First-principles data

Crystal; Symmetry; lab value; Method; net magnetization [μ_B/atom]
BaNpS₃; Pnma, #62; -; r2SCAN+rVV10; 0.60
CrSn₂O₅; P-1, #2; -; r2SCAN+U; 0.00
Cs₂NbIBr₅; I4mm, #107; -; r2SCAN+rVV10; 0.11
AgMoBr₆; R-3, #148; -; r2SCAN+U+rVV10; 0.12
β-Sr₂CrO₄; -; -; r2SCAN+U; 0.00
Li₂LaNpF₈; I-4, #82; -; r2SCAN+U; 0.33
GdI₃·9H₂O; Pmmn, #59; -; r2SCAN+rVV10; 0.23
Ti3CoIr2GaAl2; Amm2; -; r2SCAN meta-GGA; 0.00
La₅Ag₂Bi; I4/mcm, #140; -; r2SCAN meta-GGA; 0.06
Sr4Nb3MoO12; Im-3m; -; r2SCAN+U; 0.05
Mn₂Fe₅; P-1, #2; -; r2SCAN meta-GGA; 1.84
K3RuCl2F6; P-3m1; -; r2SCAN meta-GGA; 0.00
Mg(VO)₂(PO₄)₂; P2₁/c, #14; -; r2SCAN+U; 0.00
Pd₃Pt₄Cu₂; C2/m, #12; -; r2SCAN meta-GGA; 0.06
GdRu₂CP; Cmcm, #63; -; r2SCAN meta-GGA; 0.00
K₂Bi₂PaS₆; C2/m, #12; -; r2SCAN+rVV10; 0.09
Rb2Pu3S6; C2/m; -; r2SCAN+rVV10; 1.27
Co4Ir; Imma; -; r2SCAN meta-GGA; 1.68
Cs₃SrNp₂O₉; P-3m1, #164; -; r2SCAN meta-GGA; 0.00
Zr₆Co₂Ir; Immm, #71; -; r2SCAN meta-GGA; 0.00
Ni₂FePdO₆; R3, #146; -; r2SCAN+U; 0.20
ordered PdBr₂.₅Cl₀.₅; Amm2, #38; -; r2SCAN+rVV10; 0.25
FePt6Cu; Fm-3m; FePt6Cu (alloy, Pm-3m): saturation moment per atom 0.5125 μB (5 K, SQUID magnetization at 5 T); r2SCAN meta-GGA; 0.56
PbPaCl6; C2/m; -; r2SCAN+rVV10; 0.12